At the r2SCAN meta-GGA level, VMnOs4Ge2 (P4/mmm, no. 123) shows an average volume per atom of 13.6 Å3/atom. At the r2SCAN meta-GGA level, KCuMn2F6 (R32, no. 155) shows an average volume per atom of 13.5 Å3/atom. According to r2SCAN+rVV10, BaPtCl6 (P-1) (no spin) has an average volume per atom of 26.5 Å3/atom. When KTe (P63/mmc) is measured, the volume is 42.70 Å³/atom (diffraction). At the r2SCAN meta-GGA level, KTe (dipotassium ditelluride) (I4/mcm, no. 140) shows an average volume per atom of 35.7 Å3/atom. At the r2SCAN meta-GGA level, CsRbPd (Pnma, no. 62) shows an average volume per atom of 41.7 Å3/atom. At the r2SCAN+U level, Cs2KFeF6 double perovskite shows an average volume per atom of 18.5 Å3/atom. In experiments on LaCoAl4 (Pmma), the volume is 18.40 Å³/atom (diffraction). At the DFT (PBE) level, LaCoAl4 (Pmma, no. 51) shows an average volume per atom of 18.3 Å3/atom. At the r2SCAN+rVV10 level, Na2Y2PoSe3 (R3m, no. 160) shows an average volume per atom of 27.2 Å3/atom. At the r2SCAN+rVV10 level, CsBiO2 (Pbcm, no. 57) shows an average volume per atom of 23.9 Å3/atom. According to r2SCAN+rVV10, Th2O3Se (P4/nmm) has an average volume per atom of 16.8 Å3/atom. At the r2SCAN meta-GGA level, CrVO(PO4) (C2/c, no. 15) shows an average volume per atom of 10.9 Å3/atom. According to HSE06 hybrid DFT, PtGa2MoO6 (Cmmm, no. 65) has an average volume per atom of 10.5 Å3/atom.